First-principles data

Cs5H3F2 in C2/m by PBEsol => θD from elastic constants 158.0 K
YZn3Sb3 in P63/mmc by PBEsol => V/N 25.4 A^3/atom
tetragonal lanthanum copper gallium germanide (LaCu2GaGe) in I4mm by LDA => calculated band gap Eg 0.00 eV
KYS2 in R-3m by PET-OMAD-S (machine-learned potential) => V/N 25.0 A^3/atom [experiment: volume = 25.54 Å³/atom (293 K, diffraction)]
monoclinic Nb-V-Ru compound Nb3VRu2 in Pm by PBEsol => crystallographic density Dx 9.540 g cm⁻³, average distance from each atom to its closest neighbor 2.686 Å, average nearest-neighbor distance around V (CN = 8) 2.714 Å, average nearest-neighbor distance around Nb (CN = 8) 2.724 Å
monoclinic Ta-Cu compound Ta2Cu in P21/m by PBEsol (remark: without LO-TO splitting) => top zone-centre optical mode 216 cm-1
triclinic TeS in P1, biaxial ε∥ = -2%, (001) plane by PBEsol => E(ε) − E(0) 1.899 meV atom⁻¹, average in-plane stress (σxx + σyy)/2 (tensile > 0) -0.643 GPa
orthorhombic cobalt oxide (CoO) in Cmc21 by OFR2 => magnetization M 0.00 μB per atom
orthorhombic magnesium zinc tin oxide (MgZnSnO4) in Imma by MACE-MPA-0+D3(BJ) (machine-learned potential) => enthalpy of formation -2.14 eV atom⁻¹
tetragonal Ag-Cu-Sn compound AgCu2Sn in P4mm by HSE06 => bulk modulus 85 GPa
trigonal rubidium hafnium chloride (Rb2HfCl6) in P-3m1 by PBEsol (remark: doubtful) => harmonic average of the effective mass of holes over crystal directions 1.675 m_0
Ca2IrCdC in P4/mmm, on the lattice of Ca2IrAgC by SOGGA => electronic density of states near the Fermi level (within about 0.2 eV) 0.433 states/eV per atom
HfZr2Cu in P4/mmm, +1.6% biaxial strain in the (001) plane by r2SCAN => (001) out-of-plane strain -1.894 %
orthorhombic beryllium carbide (Be2C3) in Pnnm, uniaxial [010] strain of +3.6% by LDA => V/N 8.1 A^3/atom
trigonal Al2In4PAs5 in P3m1 by PBE0 => calculated lowest direct bandgap 1.706 eV
Pb2C in I-4m2 by HSE06 => calculated band gap Eg 0.00 eV